DFT results

BaHgP in #194 by LDA -> elastic constant C33 80.11 GPa, elastic constant C44 37.60 GPa, Poisson's ratio (Hill average) 0.334, longitudinal speed of sound in a polycrystal 3.440 km/s, transverse speed of sound in a polycrystal 1.718 km/s, elastic Debye temperature 194.7 K
alpha-quartz SiO2 by r²SCAN -> volume 13 Å³/atom; vs observed: volume = 13.03 Å³/atom (diffraction)
Na2ZnSnSe4 in #42 by r2SCAN+rVV10 -> calculated band gap 1.2 eV
post-aragonite CaCO3 in Pmmn, at 4 GPa by HSE06+BSE -> binding energy of the lowest direct exciton 1.760 eV, energy of the lowest bright exciton 5.787 eV, refractive index at 589 nm with excitons 1.854; vs observed: CaCO3 (calcite) at ambient pressure: refractive index = 1.658 (at 589 nm, one index of a birefringent crystal)
Zr2Sn3Se10 in #12 by rev-vdW-DF2 -> volume 26 Å³/atom
MnNi3Se2S2 in Cmm2 by PBEsol -> density 5.459 g/cm³, mean distance to the nearest neighbour 2.182 Å, lattice constant a 7.210 Å, lattice constant b 7.401 Å, lattice constant c 5.165 Å, mean distance from the Mn site to its 10 nearest neighbours 2.434 Å
KMgCuS2 in #13 by HLE16 (remark: doubtful) -> hole mass (harmonic mean over directions) 1.443 m_e
CoNiCl6 in #162 by LDA -> net moment 0.1 μB/atom
C7H3ClN2O2 in #2, uniaxial strain ε = -1.6% along [010] by HSE06+D3 -> lattice constant a 7.265 Å, lattice constant b 7.569 Å, lattice constant c 7.709 Å, density 1.608 g/cm³, mean distance to the nearest neighbour 1.221 Å, shortest distance from O to its first shell of neighbours 1.220 Å; vs observed: C7H3ClN2O2 (P-1): a = 7.226, b = 7.761, c = 7.797 Å (single crystal, 294 K, single-crystal X-ray diffraction, on the paper's own axes)
Ta4CoCu3Al4 in Amm2, at 15 GPa by EAM (force field) -> volume 14 Å³/atom
Ag4Zn2SiGeSe4Te4 in #5 by r²SCAN -> volume 27 Å³/atom
Sr2Ta2O7 in Cmc21, +1.5% uniaxial strain along [010] by HSE06 -> calculated band gap 4.4 eV; vs observed: unstrained Sr2Ta2O7 (Cmcm): band gap = 4.6 eV (powder)
CrAu2 in #139 by LDA (VWN) -> net moment 0.0 μB/atom
VMnIrRh in #47, +4.5% equibiaxial strain in (001) by PBEsol (remark: doubtful) -> net moment 0.4 μB/atom
HfMo2CrN4 in #156 by MACE-MPA-0 (machine-learned potential) -> lowest optical phonon at the zone centre (negative if imaginary) 84.35 cm⁻¹
Ta8Ru3Zn in #123 by HSE06 -> density of states within about 0.4 eV of the Fermi level 0.566 states/eV per atom
CaSiCl6 in #148 by M08-SO -> calculated band gap 7.8 eV
BaZn2Si in P63/mmc by PET-OMat-S (machine-learned potential) -> lowest optical phonon at the zone centre (negative if imaginary) 30.52 cm⁻¹
6R-TaSe2 in #160, +0.5% equibiaxial strain in (0001) by r2SCAN+D3(BJ) -> lattice constant a 3.483 Å, lattice constant c 37.79 Å, density 8.503 g/cm³, mean distance to the nearest neighbour 2.593 Å, shortest distance from Se to its first shell of neighbours 2.589 Å, longest distance from Se to its first shell of neighbours 2.599 Å; vs observed: unstrained TaSe2 (2H, P63/mmc): density = 8.669 g/cm³; unstrained TaSe2 (6R, R3m): a = 3.455 Å
Mg2Sn5S5Se2 in #160, -2.4% equibiaxial strain in (10-10) by r²SCAN -> strain normal to the (10-10) plane 2.291 %
Ba2Zn7Ge in #115 by r²SCAN -> volume 22 Å³/atom
MoAgPt in #65 by r²SCAN -> volume 16 Å³/atom
CrSiO3 in Pmma, spins up-up-down by vdW-DF2 -> largest spin moment on one atom 3.533 μB, energy relative to the parallel start -88.08 meV per Cr atom
B2CS in #122 by LDA -> calculated band gap 1.3 eV